Calculated properties

Crystal; Space group; System; Theory; Remark; Result; measured
Co7Si4; P-6m2; -; MACE-MPA-0 (machine-learned potential); -; "shear modulus (VRH average) 73.58 GPa; Young's modulus E in the Hill approximation 198.2 GPa; elastic constant C11 355.9 GPa; elastic constant C12 205.5 GPa; elastic constant C13 132.4 GPa; elastic constant C33 310.0 GPa"; -
Mo4V; Fmmm; -; PET-OMAD-S (machine-learned potential); -; "shear modulus (VRH average) 85.47 GPa; Young's modulus E in the Hill approximation 229.5 GPa"; -
AlSc2YN4; I4/mmm; -; SevenNet-l3i5 (machine-learned potential); -; "shear modulus (VRH average) 120.3 GPa; Young's modulus E in the Hill approximation 296.6 GPa; elastic constant C11 312.8 GPa; elastic constant C12 92.98 GPa; elastic constant C13 114.5 GPa; elastic constant C33 413.0 GPa"; -
cubic ZnS; -; -; MACE-MPA-0 (machine-learned potential); -; "shear modulus (VRH average) 31.00 GPa; Young's modulus E in the Hill approximation 81.16 GPa; relative energy E_rel vs. the P63mc (form 1) polymorph -2.06 meV atom⁻¹"; shear modulus = 30.9 GPa (isotropic average of measured elastic constants), Young's modulus = 74.5 GPa (Cleartran)
SnSi2Ge3; Cc; -; PET-OMAD-S (machine-learned potential); -; "shear modulus (VRH average) 34.80 GPa; Young's modulus E in the Hill approximation 88.78 GPa; highest zone-center phonon frequency of the computed cell 387.2 1/cm; total-energy difference E − E(ordered Imm2) -2.353 meV atom⁻¹"; -
Tl3ScC3; P63/mmc; -; PET-OMat-S (machine-learned potential); -; "shear modulus (VRH average) 36.73 GPa; Young's modulus E in the Hill approximation 96.06 GPa; elastic constant C11 174.9 GPa; elastic constant C12 85.18 GPa; elastic constant C13 44.50 GPa; elastic constant C33 99.00 GPa"; -
MnFeCo; Fmm2; -; MEAM (force field); -; "shear modulus (VRH average) 56.24 GPa; Young's modulus E in the Hill approximation 152.4 GPa; highest zone-center phonon frequency of the computed cell 246.7 1/cm; Poisson's ratio from the Hill-averaged bulk and shear moduli 0.355; longitudinal wave speed c_L in a polycrystal 5.571 km/s; transverse wave speed c_T in a polycrystalline solid 2.642 km/s"; -
Al3PAsSb; P3m1; -; PBE; -; "shear modulus (VRH average) 36.87 GPa; Young's modulus E in the Hill approximation 92.60 GPa; elastic constant C11 117.5 GPa; elastic constant C12 37.41 GPa; elastic constant C13 32.15 GPa"; -
SbAlPAs; Pmm2; -; PET-OMat-S (machine-learned potential); -; "shear modulus (VRH average) 27.17 GPa; Young's modulus E in the Hill approximation 68.00 GPa; Poisson's ratio from the Hill-averaged bulk and shear moduli 0.251; longitudinal wave speed c_L in a polycrystal 4.189 km/s; transverse wave speed c_T in a polycrystalline solid 2.414 km/s; θ_D from the mean sound velocity 282.0 K"; -
ordered In0.5GaAl0.5O3; Cm; -; MACE-MPA-0 (machine-learned potential); -; "shear modulus (VRH average) 63.13 GPa; Young's modulus E in the Hill approximation 164.7 GPa; Poisson's ratio from the Hill-averaged bulk and shear moduli 0.305; longitudinal wave speed c_L in a polycrystal 6.407 km/s; transverse wave speed c_T in a polycrystalline solid 3.396 km/s; θ_D from the mean sound velocity 501.4 K"; -
Bi8Se9; R-3m; -; SevenNet-l3i5+D3(BJ) (machine-learned potential); -; "shear modulus (VRH average) 15.00 GPa; Young's modulus E in the Hill approximation 39.72 GPa; elastic constant C11 64.57 GPa; elastic constant C12 28.52 GPa; elastic constant C13 29.42 GPa; elastic constant C33 42.28 GPa"; -
CaAl2Si2-type BaCd2As2; P-3m1; -; PBE; -; "shear modulus (VRH average) 25.99 GPa; Young's modulus E in the Hill approximation 65.30 GPa; elastic constant C11 85.43 GPa; elastic constant C12 25.74 GPa; elastic constant C13 25.62 GPa; elastic constant C33 77.20 GPa"; -
CdHgSTe; R3m; -; Stillinger-Weber (force field); -; "shear modulus (VRH average) 20.70 GPa; Young's modulus E in the Hill approximation 54.71 GPa; elastic constant C11 79.91 GPa; elastic constant C12 38.36 GPa; elastic constant C13 34.37 GPa; elastic constant C33 85.64 GPa"; -
TlI; Fm-3m; -; r2SCAN; -; "shear modulus (VRH average) 6.33 GPa; Young's modulus E in the Hill approximation 16.78 GPa; elastic constant C11 39.93 GPa; elastic constant C12 4.14 GPa; elastic constant C44 2.59 GPa"; -
Al3P2Sb; P3m1; -; MACE-MPA-0 (machine-learned potential); -; "shear modulus (VRH average) 34.25 GPa; Young's modulus E in the Hill approximation 89.67 GPa; elastic constant C11 129.2 GPa; elastic constant C12 53.87 GPa; elastic constant C13 48.50 GPa; elastic constant C33 143.8 GPa"; -
InSr2SbO6; P4/mmm; at the lattice parameters of Ba2InSbO6; r2SCAN; -; "shear modulus (VRH average) 59.41 GPa; Young's modulus E in the Hill approximation 151.9 GPa; elastic constant C11 245.5 GPa; elastic constant C12 65.81 GPa; elastic constant C13 53.32 GPa"; -
Mg3InAlO6; R3m; -; SevenNet-l3i5 (machine-learned potential); -; "shear modulus (VRH average) 53.97 GPa; Young's modulus E in the Hill approximation 142.5 GPa; elastic constant C11 206.9 GPa; elastic constant C12 104.2 GPa; elastic constant C13 85.69 GPa; elastic constant C33 223.2 GPa"; -
SnGeS2; P4/mmm; -; PBE; doubtful; "shear modulus (VRH average) 37.70 GPa; Young's modulus E in the Hill approximation 92.88 GPa; elastic constant C11 105.0 GPa; elastic constant C12 53.55 GPa; elastic constant C13 13.93 GPa; elastic constant C33 146.6 GPa"; -
NiIr2Si6; Immm; -; MACE-MPA-0 (machine-learned potential); -; "shear modulus (VRH average) 35.41 GPa; Young's modulus E in the Hill approximation 99.50 GPa"; -
ordered BiGa0.5In0.5S3; P-6m2; -; MACE-MPA-0 (machine-learned potential); -; "shear modulus (VRH average) 8.49 GPa; Young's modulus E in the Hill approximation 24.31 GPa; elastic constant C11 65.06 GPa; elastic constant C12 62.28 GPa; elastic constant C13 49.45 GPa; elastic constant C33 77.08 GPa"; -
GaInYP3; C2/m; -; PET-OMat-S (machine-learned potential); -; "shear modulus (VRH average) 31.51 GPa; Young's modulus E in the Hill approximation 82.81 GPa; Poisson's ratio from the Hill-averaged bulk and shear moduli 0.314; longitudinal wave speed c_L in a polycrystal 4.879 km/s; transverse wave speed c_T in a polycrystalline solid 2.539 km/s; θ_D from the mean sound velocity 307.9 K"; -
ordered Ta0.25Nb0.75N; Pmm2; -; PET-OMAD-S (machine-learned potential); -; "shear modulus (VRH average) 174.1 GPa; Young's modulus E in the Hill approximation 437.6 GPa"; -
MgKSb; P4/nmm; -; PBE; -; "shear modulus (VRH average) 14.46 GPa; Young's modulus E in the Hill approximation 35.74 GPa; elastic constant C11 52.61 GPa; elastic constant C12 7.38 GPa; elastic constant C13 12.89 GPa"; -
half-Heusler RuTaSb; -; -; PET-OMat-S+D3(BJ) (machine-learned potential); -; "shear modulus (VRH average) 58.94 GPa; Young's modulus E in the Hill approximation 161.8 GPa; elastic constant C11 286.8 GPa; elastic constant C12 173.7 GPa; elastic constant C44 60.61 GPa; Poisson's ratio from the Hill-averaged bulk and shear moduli 0.372"; -